Simulation summary

crystal	space group	case	experiment	functional	result
tetragonal RuO2	P4_2/mnm	-	resistivity 50 μΩ cm (approximate value), resistivity 36 μΩ cm (along c, 295 K, AC four-probe)	r2SCAN meta-GGA	ρab (phonon-limited, 300 K) 31.01 μΩ cm; c-axis electron-phonon resistivity at 300 K 36.68 μΩ cm; electron-phonon coupling strength λ 0.654; electron mean free path at 300 K 5.514 nm
tetragonal B2NAs	P-4m2	+3% uniaxial strain along [110], other dimensions held	-	r2SCAN meta-GGA	avg. NN distance rNN 1.804 Å; min. As–1NN distance 1.989 Å; maximum first-shell bond length around arsenic 1.989 Å
cubic CaH2	Fm-3m	-	CaH2 (Pnma): volume 12.23 Å³/atom (293 K, diffraction)	PET-OMAD-S (machine-learned potential)	atomic volume 12.7 A^3/atom
C15 V2Ta	-	-	a = 7.16 Å (diffraction)	DFT (PBEsol)	unit-cell edge length a 7.047 Å; density 10.74 g/cm^3; avg. NN distance rNN 2.635 Å
cubic SnMg2	-	+1.5% biaxial strain in the (001) plane	unstrained SnMg2 (Fm-3m): density 3.53 g/cm³ (298 K)	DFT (PBEsol)	density 3.553 g/cm^3; avg. NN distance rNN 2.940 Å; min. Sn–1NN distance 2.940 Å; maximum first-shell bond length around tin 2.940 Å; strain perpendicular to the (001) plane -1.123 %
tetragonal PbMg4Si	P4/mmm	-	-	DFT (PBEsol)	compression modulus 47 GPa
clausthalite (PbSe)	-	-	band gap 0.26 eV (295 K, optical absorption edge)	GW (G₀W₀@PBEsol)	theoretical Eg 0.58 eV
trigonal Al2InN3	P3m1	-	-	DFT (PBEsol)	unit-cell edge length a 3.229 Å; lattice parameter c 8.017 Å; density 4.835 g/cm^3; avg. NN distance rNN 1.922 Å
purple plague (Al2Au)	-	-	volume 18.00 Å³/atom (diffraction)	MACE-MPA-0 (machine-learned potential)	atomic volume 18.5 A^3/atom
AlB2-type HfB2	-	-	formation enthalpy -1.16 eV/atom (298 K)	DFT (PBEsol)	formation energy per atom -1.09 eV atom⁻¹
Cu2O	Pn-3m	-1% biaxial strain in the (001) plane	unstrained Cu2O (Pn-3m): electron mass 0.99 m_e	rev-vdW-DF2	effective mass of electrons 0.94 mₑ
rhombohedral NiCoSi4	R-3m	-	-	r2SCAN meta-GGA	mean density of states in a window of roughly ±0.2 eV centred on EF 0.169 states/eV per atom